{"formula": "Pd2HfAl", "sg": "P63/mmc", "xc": "r2SCAN meta-GGA", "remark": "metallic, and in good metals electrons carry most of the heat", "κ_el at 300 K from the Wiedemann–Franz relation [W/(m·K)]": 33, "bulk/shear modulus ratio": 2.85, "longitudinal elastic wave velocity (v_l) [km/s]": 4.86, "shear-wave speed c_s [km/s]": 2.38, "average speed of sound [km/s]": 2.67, "characteristic Debye temperature Θ [K]": 310, "minimum lattice thermal conductivity [W/(m·K)]": 0.82, "observed": "Pd2HfAl (cubic Heusler, Fm-3m): Debye temperature = 177 K (calorimetric, heat capacity)"}
{"formula": "AuPt₂IrBa₈", "sg": "Cmmm", "case": "193Ir nuclear gamma resonance (NGR) spectrum", "xc": "r2SCAN meta-GGA", "Ir Mössbauer isomer shift with respect to iridium metal [mm/s]": 3.00}
{"formula": "Sc₆SiS₅", "sg": "C2/m", "xc": "r2SCAN meta-GGA", "scandium 3d occupation number per atom": 1.9, "occupied Sc 3d band center relative to the Fermi level [eV]": -3.47, "silicon 3p occupation number per atom": 3.4, "occupied Si 3p band center relative to the Fermi level [eV]": -2.44, "sulfur 3p occupation number per atom": 4.8, "occupied S 3p band center relative to the Fermi level [eV]": -5.41}
{"formula": "MoY₂CaO₆", "sg": "P1", "xc": "r2SCAN+U", "elastic stiffness constant C11 [GPa]": 254, "elastic stiffness constant C12 [GPa]": 132, "elastic stiffness constant C13 [GPa]": 90.0, "elastic stiffness constant C22 [GPa]": 247, "elastic stiffness constant C23 [GPa]": 96.7, "elastic stiffness constant C33 [GPa]": 166}
{"formula": "Pd₉ZrHf₂", "sg": "P4/mmm", "xc": "r2SCAN meta-GGA", "calculated E_g^SOC [eV]": 0.00}
{"formula": "Mn₅VSi₂", "sg": "R3̄m", "xc": "r2SCAN meta-GGA", "reflectance (λ = 450 nm) [%]": 58, "reflectance (λ = 550 nm) [%]": 53, "reflectance (λ = 633 nm) [%]": 52, "reflectance (λ = 650 nm) [%]": 52}
{"formula": "AuGeSiP₃", "sg": "Cm", "xc": "r2SCAN meta-GGA", "density of states at the Fermi level with spin-orbit coupling [per eV per atom]": 0.09}
{"formula": "PdKCsS₂", "sg": "Imm2", "xc": "r2SCAN+rVV10", "heat of formation [eV per atom]": -1.06}